Computed values

formula  space group  system  functional  result  expt.
Ag2AsS3SeZn  P1, no. 1  -  r²SCAN  lattice parameter along the a axis 5.837 Å; lattice parameter b 5.915 Å; length of lattice vector c 6.657 Å; mass density 4.814 g cm⁻³; nearest-neighbor distance averaged over all atoms 2.385 Å  -
B8 beryllium telluride  -  -  rSCAN  theoretical energy gap 0.00 eV  BeTe (zincblende, F-43m): band gap = 2.7 eV
CoGaO6Sr  P-31m, no. 162  -  PET-OMat-S (machine-learned potential)  G_Hill 18.83 GPa; VRH-averaged elastic modulus E 52.61 GPa; largest normal-mode wavenumber at the simulation cell's Brillouin-zone center 608.2 cm⁻¹; total-energy difference E − E(ordered P312) 15.22 meV atom⁻¹; Poisson's ratio νH in the Hill approximation 0.397; longitudinal sound speed in the polycrystalline material 5.062 km/s  -
Cd6S2Se3Te  Cm  +0.8% biaxial strain in the (001) plane  HSE  theoretical smallest direct gap 1.260 eV; strain energy 0.710 meV atom⁻¹; mean biaxial stress (tension positive) 0.499 GPa  -
Ca5Ga4Sn  P4/mmm, no. 123  -  r2SCAN+rVV10  density of states N(E) averaged over approximately EF ± 0.2 eV 0.377 states/eV per atom  -
CuCo2Sn2  Pmma  -0.8% biaxial strain in the (100) plane  GGA-PBEsol  magnetic moment 0.10 μB per atom  -
CuMgSe4Zn2  I-42m, no. 121  +1% axial strain in the [100] direction  r²SCAN  length of lattice vector c 11.51 Å; mass density 4.819 g cm⁻³; nearest-neighbor distance averaged over all atoms 2.431 Å; shortest Cu–neighbor distance in the first coordination shell 2.398 Å; distance from copper to the furthest atom in its first coordination sphere 2.398 Å; mean transverse strain ε_trans -0.439 %  -
chalcopyrite AgGaSe2  I-42d  +1.5% shear strain between [110] and [001]  PBEsol+D3(BJ)  theoretical smallest direct gap 0.279 eV  unstrained AgGaSe2 (chalcopyrite, I-42d): band gap = 1.8 eV (298 K, direct)